First-principles data

Compound	Symmetry	Case	experiment	Method	Remark	Result
AgPd(IO3)3	#2	with r2SCAN cell and atomic positions	-	DD-RSH-CAM with spin-orbit coupling	-	calculated min. direct gap 4.97 eV
cubic spinel ZnGa2O4	-	-	-	r2SCAN	-	atomic volume 10.3 Å^3/atom
NaCl-type LiBr	-	-	shear modulus = 15.06 GPa (rock salt, 295 K, Hill average of single-crystal elastic constants, ultrasonic pulse), Young's modulus = 37.67 GPa (NaCl structure, polycrystal, 298 K, Voigt-Reuss-Hill average of single-crystal constants, from single-crystal elastic constants), Poisson's ratio = 0.255 (NaCl structure, polycrystal, 298 K, Voigt-Reuss-Hill average of single-crystal constants, from single-crystal elastic constants), C11 = 39.2 GPa (NaCl type, single crystal, 300 K, adiabatic), C12 = 18.8 GPa (rock salt, single crystal)	HSE06+D3	-	aggregate shear modulus 22.8 GPa; isotropic Young's modulus 55.3 GPa; ν_iso 0.212; elastic stiffness c11 60.4 GPa; elastic stiffness c12 17.8 GPa; elastic stiffness c13 17.8 GPa
CsGdHgSe3	#63	-	-	PBEsol	in its own antiferromagnetic order	magnetization M 0.00 μB/atom
Y-CsSnI3	-	geometry: r2SCAN-rVV10	-	an optimally tuned hybrid with spin-orbit coupling	-	calculated band-gap energy 3.32 eV
KYbSiS4	P21	-	-	PBE	-	formation energy from the elements -1.26 eV per atom
LaNiO2	P4/mmm	-	-	PBE	-	elastic stiffness c33 239 GPa; elastic stiffness c44 39.1 GPa; elastic stiffness c66 77.3 GPa
ZrIrSn	#190	-	-	r²SCAN+D4	-	formation energy from the elements -0.84 eV per atom
Tm2ZnS4	Pnma	-	a = 13.308, b = 7.769, c = 6.285 Å (diffraction, on the paper's own axes)	revPBE+D3	-	lattice parameter along the a axis 13.154 Å; lattice parameter b 7.675 Å; c 6.228 Å
Ba2SmInTe5	#36	-	-	revPBE+D3	4f levels left out	calculated band-gap energy 0.66 eV
chalcopyrite LiInTe2	-	-	band gap = 1.46 eV (chalcopyrite)	r²SCANh	-	calculated band-gap energy 2.44 eV
RbPSe6	Pca21	-	-	r²SCANh	-	formation energy from the elements -0.43 eV per atom
anti-ReO3 Cu3N	-	-	Cu3N (cubic anti-ReO3, Pm-3m): highest zone-centre phonon = 629.1 cm⁻¹ (film, FTIR reflectivity and transmissivity)	LDA	without LO-TO splitting	highest Γ-point phonon frequency 703 cm-1
TlHgCl3	#62	geometry: r2SCAN-rVV10	band gap = 2.74 eV (single crystal, 292 K, optical absorption edge)	QSGW with the vertex	-	calculated band-gap energy 4.78 eV
skutterudite CoP3	-	-	formation enthalpy = -65 kcal/mol (298 K)	PBEsol	-	formation energy from the elements -0.62 eV per atom
fluorite ThO2	-	-	bulk modulus = 193 GPa (single crystal, 298 K, from ultrasonic single-crystal constants)	rev-vdW-DF2	-	incompressibility 195 GPa
calciotantite (CaTa4O11)	-	-	-	PBE0	-	formation energy from the elements -3.08 eV per atom
Th3P4-type La3Te4	-	-	-	r2SCAN	-	formation energy from the elements -1.85 eV per atom
zircon-type YAsO4	#141	-	a = 7.039, c = 6.272 Å (chernovite, single crystal)	revPBE+D3	-	lattice parameter along the a axis 7.080 Å; c 6.339 Å
rock-salt YbTe	-	-	zone-centre LO phonon = 145 cm⁻¹ (IR)	RPBE	the same as without the splitting, since it is a metal in RPBE	top Γ-point phonon frequency ν_max with the long-range dipole-dipole (LO-TO) correction 99.8 cm-1
Li2Pt3B	P4332	-	a = 6.755 Å	r2SCAN	-	lattice parameter along the a axis 6.789 Å
B1 SmTe	-	4f in valence, r2SCAN+U-relaxed structure	band gap = 0.63 eV (cubic, 4f-5d transition)	HISS	-	calculated min. direct gap 1.77 eV
half-Heusler TiCoSb	#216	-	Young's modulus = 196 GPa (sound velocities)	vdW-DF-cx	-	aggregate shear modulus 80.2 GPa; isotropic Young's modulus 205 GPa; ν_iso 0.279; elastic stiffness c11 282 GPa; elastic stiffness c12 90.9 GPa; elastic stiffness c13 90.9 GPa
CdCl2	#166	-	band gap = 6.4 eV (single crystal, near-normal-incidence reflectance)	HSE06+D3	-	calculated band-gap energy 4.92 eV
HoPO4	#141	-	-	PBE0	the highest of several in any direction	zone-centre longitudinal optic mode frequency 1206 cm-1
Ba5Nb4O15	#164	-	-	r²SCAN+rVV10	-	cohesion energy 6.65 eV per atom
pyrochlore La2Hf2O7	-	-	a = 10.792 Å (polycrystal, 295 K, synchrotron X-ray diffraction)	rVV10	-	lattice parameter along the a axis 10.875 Å
Be4Si2O7(OH)2	#36	-	bulk modulus = 70 GPa (bertrandite, single crystal, isothermal, static compression)	PBE0, Reuss's bound, as under hydrostatic pressure	-	incompressibility 76 GPa
rock-salt RbBr	-	geometry: r2SCAN-rVV10	band gap = 7.4 eV (rocksalt)	evGW0	-	calculated min. direct gap 7.73 eV
Rh2VSn	#139	-	volume = 15.04 Å³/atom (diffraction)	LAK	-	atomic volume 16.0 Å^3/atom
pyrite FeS2	#205	with r2SCAN cell and atomic positions	-	HSE06 with spin-orbit coupling	-	calculated band-gap energy 2.20 eV
WCl4	#12	-	a = 11.782, b = 6.475, c = 8.062 Å (single crystal, single-crystal X-ray diffraction, on the paper's own axes)	LAK	-	lattice parameter along the a axis 11.873 Å; lattice parameter b 6.611 Å; c 8.159 Å; lattice parameter β 131.43 deg